Calculated properties

With MACE-MPA-0 (machine-learned potential), we obtain for shandite-type Sn2Rh3S2 a formation enthalpy of -0.51 eV atom⁻¹.
Calculations on zincblende aluminum arsenide [#216] (+4.5% uniaxial strain along [001]) with GW (G₀W₀@PBE) yield a theoretical lowest direct bandgap of 2.675 eV. In the lab, unstrained AlAs (F-43m) shows a smallest direct gap of 3.02 eV (at room temperature).
With SevenNet-0 (machine-learned potential), we obtain for α-lithium iodate a formation enthalpy of -1.04 eV atom⁻¹. When LiIO3 (P63) is measured, the formation enthalpy is -120.31 kcal/mol (298 K).
With PBEsol, we obtain for zinc-blende GaP [F-43m] (-0.8% biaxial strain in the (001) plane) (remark: without LO-TO splitting) a top zone-centre optical mode of 361 cm-1. In experiments on unstrained GaP (F-43m), the highest zone-centre phonon is 364.2 cm⁻¹ (far-infrared ellipsometry).
With PBEsol, we obtain for AlB2-type titanium diboride an atomic volume of 8.4 Å³/atom. Measurements on it find a volume of 8.59 Å³/atom (diffraction).
With PBE, we obtain for beta-nickel monoaluminide a DOS near EF (about ±0.2 eV) of 0.420 states/eV per atom, a mean Fermi speed of 7.331 10⁵ m/s, a G_VRH of 71.80 GPa, an isotropic Young's modulus in the Voigt–Reuss–Hill (VRH) scheme of 187.2 GPa, a C11 of 204.8 GPa and a C12 of 136.4 GPa. When it is measured, the shear modulus is 71.5 GPa (polycrystal, 295 K), the Young's modulus is 188 GPa (B2, polycrystal, 298 K, stoichiometric), the C11 is 211.5 GPa (single crystal) and the C12 is 135.4 GPa (single crystal).
Calculations on beta-tin silicon with PBEsol yield a C13 of 71.47 GPa, a C33 of 191.9 GPa, a C44 of 60.33 GPa, a Voigt-Reuss-Hill Poisson ratio ν_VRH of 0.297, an isotropic aggregate VP of 7.795 km/s and a polycrystalline transverse sound velocity of 4.188 km/s. Experimentally, Si (Fd-3m) has a Poisson's ratio of 0.28 (298 K) and a longitudinal speed of sound of 8430 m/s. Experimentally, Si (cubic, Fd-3m) has a transverse speed of sound of 5.3 km/s.
With r2SCAN, we obtain for strontium disilicide (SrSi2) [#164] an electron-phonon resistivity at 300 K of 25.7 μΩ·cm.